First-principles data

PET-OMat-S (machine-learned potential) predicts that B4PN3 (space group P-43m) has a longitudinal sound velocity vl (polycrystalline) of 13.70 km/s, a shear sound speed (polycrystalline) of 8.739 km/s and a Debye temperature ΘD from the average sound velocity of 1469 K. SevenNet-0 (machine-learned potential) gives vacancy-ordered double perovskite Cs2SnCl6 (space group Fm-3m) (+1% biaxial strain in the (001) plane) an atomic volume of 35.0 A^3/atom. In the lab, unstrained Cs2SnCl6 (Fm-3m) shows a volume of 30.77 Å³/atom (diffraction).